YbCd2Sb2 (P-3m1): calculated and measured properties

Lattice constant c
- lab: 7.566 Å (single crystal, single-crystal X-ray diffraction)
- calculated, DFT (r2SCAN): 7.488 Å

Lattice constant a
- lab: 4.651 Å (single crystal, single-crystal X-ray diffraction)
- calculated, DFT (r2SCAN): 4.665 Å